Task: estimate the DFT-HSE06 result for an atomically thin sheet of Bi2 Mn1 Se4.
Answer: calculated Eg 1.6 eV

Q: What does DFT-HSE06 give for M'-type yttrium tantalate (-0.75% biaxial strain in the (001) plane)?
A: The calculated Eg is 5.6 eV.
In the lab, YTaO4 (P2/c) shows an optical gap of 5.1 eV (at an unstated temperature, from absorption and luminescence, on a powder).

Task: estimate the HSE06@PBE result for Be1 Hg1 Te4 Zn2 (space group Pmm2) (Pmm2 order with 29% unlike pairs).
Answer: calculated Eg 1.8 eV

Task: estimate the PBE+D3 result for Al1 Ga1 In2 O6 (space group P-6m2).
Answer: calculated Eg 1.9 eV

Q: What does DFT-PBE give for In2Ga2AlN5 (space group C2221) (+1% uniaxial strain along [010])?
A: The calculated Eg is 0.6 eV.

Task: estimate the mBJ result for B2 Pb1 S7 Sc2 (space group R32).
Answer: calculated Eg 3.0 eV

Q: What does DFT-PBE give for Fe2 Si1 Sn1 (space group P-6m2) (at 6 GPa)?
A: The calculated Eg is 0.0 eV.

Q: What does DFT-HSE06 give for InGaN2 (space group P3m1)?
A: The calculated Eg is 1.3 eV.
In experiments on In0.5Ga0.5N (alloy, wurtzite, P63mc), the band gap is 1.75 eV (film, 295 K, optical absorption).

Q: What does DFT-PBE give for Ag1 Au2 Cu1 Sn2 (space group Cmcm) (+2.4% biaxial strain in the (001) plane)?
A: The calculated Eg is 0.0 eV.

Q: What does DFT (LDA) give for Mo1 S1 Ta1 Te3 (space group P3m1)?
A: The calculated Eg is 0.0 eV.

Task: estimate the DFT-PBEsol result for Ge1 Sn1 Te2 (space group R3m) (+1% biaxial strain in the (0001) plane).
Answer: calculated Eg 0.3 eV

Task: estimate the HSE06@PBE result for an atomically thin sheet of S1 Se1 Sn1.
Answer: calculated Eg 1.7 eV

Task: estimate the DFT-PBEsol result for tungsten(VI) oxide (space group Pm-3m).
Answer: calculated Eg 0.6 eV
As measured, WO3 (P21/c) has a band gap of 2.62 eV.

Q: What does DFT (LDA) give for ε-FeSi-type nickel monosilicide (-0.8% biaxial strain in the (001) plane)?
A: The calculated Eg is 0.0 eV.
Measurements on unstrained NiSi (Pnma) find a band gap of 0 eV (metallic, no gap).

Q: What does r²SCAN+D4 give for InGa2AlSe4 (space group P3m1) (+2% biaxial strain in the (0001) plane, other dimensions held)?
A: The calculated Eg is 1.0 eV.

Task: estimate the HSE06@PBE result for C1 Ge1 O4 (space group P21) (on the lattice of SiCO4).
Answer: calculated Eg 5.7 eV

Task: estimate the DFT-PBE result for Mo3 W2 (space group C2/m) (+1.5% uniaxial strain along [100], other dimensions held).
Answer: calculated Eg 0.0 eV

Q: What does DFT-PBE give for B2 N1 P1 (space group P3m1)?
A: The calculated Eg is 0.5 eV.

Task: estimate the HSE06@PBE result for Pb3ZrSn2O9 (space group Pmm2) (+0.5% biaxial strain in the (001) plane).
Answer: calculated Eg 3.1 eV

Q: What does PBE0@PBE give for Ag1 Cl6 Rb2 Y1 (space group Fm-3m)?
A: The calculated Eg is 6.0 eV.

Q: What does r²SCAN0 give for ZnCl2 (space group C2/m)?
A: The calculated Eg is 6.9 eV.

Task: estimate the DFT (LDA) result for manganese diselenide (space group Pa-3) (spins alternating (111) planes).
Answer: calculated Eg 0.0 eV

Q: What does GW (G0W0 from PBE) give for As1 Cl2 Cs1 Sr2 (space group P-6m2) (+2.25% shear strain between [0001] and [1-100])?
A: The calculated Eg is 1.1 eV.

Task: estimate the HSE06@PBE result for Ga3AlIn2N6 (space group P31m) (-3% uniaxial strain along [1-100]).
Answer: calculated Eg 2.3 eV